Simulation summary

## orthorhombic Li₄CuNBr₂ [Immm, No. 71], (100) surface, 7.3 Å film
WC results
CBM depth below vacuum: 2.66 eV

## CsK5H4F2 [C2/m]
r2SCAN+D3(BJ)-ATM+SOC results
average volume per atom: 22.0 Å³ per atom

## Ti2NbSi2 [P4/mbm], Mn substituting for Ti, 1 in 12
r2SCAN results
electronic density of states near the Fermi level (within about 0.4 eV): 0.485 states/eV per atom
spin polarization P close to the Fermi level: 6.30 %
total spin magnetic moment of the cell: 2.488 μ_B
largest atomic spin magnetic moment: 3.256 μ_B

## rock-salt indium arsenide [Fm3̄m, No. 225], molybdenum replacing indium, 1 in 16
LDA results
remark: doubtful
electronic density of states near the Fermi level (within about 0.4 eV): 0.474 states/eV per atom

## Y2SnC [P63/mmc], (11-20) surface, 5.4 Å film
LDA results
remark: doubtful
electronic density of states near the Fermi level (within about 0.2 eV): 0.594 states/eV per atom

## tetragonal BaGeP₂ [I4̄2d, No. 122]
SOGGA11 results
average volume per atom: 25.6 Å³ per atom

## tetragonal HfCu₂ [I4/mmm, No. 139]
PBEsol results
average volume per atom: 14.7 Å³ per atom

## tetragonal FeCo₄Al₃ [P4/mmm, No. 123], (110) surface, 6.0 Å film
r2SCAN results
net magnetization: 0.88 μB per atom

## HfTi2C2N [I4mm]
SevenNet-l3i5 (machine-learned potential) results
remark: without LO-TO splitting
highest phonon wavenumber at q = 0 (without LO–TO splitting): 667 cm⁻¹

## CaRuO3 [R-3c], (11-20) surface, 5.5 Å film
PBEsol results
average nearest-neighbour interatomic distance: 1.986 Å
slab thickness d between the centres of the outermost atoms: 4.855 Å
min. internuclear distance: 1.846 Å

## orthorhombic MgNi₂O₄ [Cmcm, No. 63], germanium replacing nickel, 1 in 12
r2SCAN+rVV10 results
remark: doubtful: it includes the strain energy of another functional's geometry
substitution energy: -2.62 eV

## rhombohedral barium bismuthate [R3, No. 146], tin replacing bismuth (site 2 of 2), 1 in 8
WC results
total spin magnetic moment of the cell: 1 μ_B
largest atomic spin magnetic moment: 0.147 μ_B

## Y2InSn2 [P4/mbm]
OFR2 results
remark: doubtful: it includes the strain energy of another functional's geometry
E_form: -0.64 eV per atom

## monoclinic Sb₆S₃Se₂Te₄ [Cm, No. 8], freestanding sheet, 2 layers
PBEsol+D3(BJ) results
remark: doubtful
CBM depth below vacuum: 4.32 eV

## ZrIn2 [I41/amd]
MACE-MPA-0 (machine-learned potential) results
E_form: -0.28 eV per atom
lab value: formation enthalpy -114.6 kJ/mol (298 K, drop solution calorimetry in liquid aluminium)

## monoclinic WTi₂VC₄ [C2/m, No. 12]
r2SCAN results
electronic density of states near the Fermi level (within about 0.2 eV): 0.381 states/eV per atom

## orthorhombic YAsTe [Pnma, No. 62]
HSE06 results
calculated energy gap between occupied and unoccupied states: 0.084 eV

## tetragonal HfZr₄Zn₅ [P4/mmm, No. 123], (110) surface, 7.0 Å film
optB88-vdW results
remark: doubtful: it includes the strain energy of another functional's geometry
surface formation energy: 1.75 J m⁻²

## Ba2MgGe2O7 [P-421m]
HSE06 results
calculated widest gap in the density of states around EF: 5.532 eV
calculated energy gap between occupied and unoccupied states: 5.532 eV

## monoclinic ZrSn₃S₄Se₄ [C2/m, No. 12]
PBEsol results
electronic density of states near the Fermi level (within about 0.4 eV): 0.206 states/eV per atom
polycrystalline shear modulus in the Voigt-Reuss-Hill approximation: 21.18 GPa
Young's modulus (Voigt–Reuss–Hill average): 53.11 GPa
ν (Hill average): 0.254

## hexagonal Sc₅Ge₃ [P6₃/mcm, No. 193], hafnium replacing scandium (8-fold site), 1 in 20
HSE06 results
electronic density of states near the Fermi level (within about 0.4 eV): 0.438 states/eV per atom

## monoclinic Ba₂Bi₂S₅ [C2/m, No. 12], (100) surface, 11.8 Å film
HSE06 results
calculated minimum direct energy gap: 1.853 eV

## tetragonal Hf₃Au₅ [P4/mmm, No. 123], (110) surface, 4.9 Å film
PBEsol results
surface formation energy: 1.42 J m⁻²

## W5Ge4Si6 [I4mm], Bi substituting for Ge (site 3 of 4), 25% Bi
MS0 results
electronic density of states near the Fermi level (within about 0.4 eV): 0.392 states/eV per atom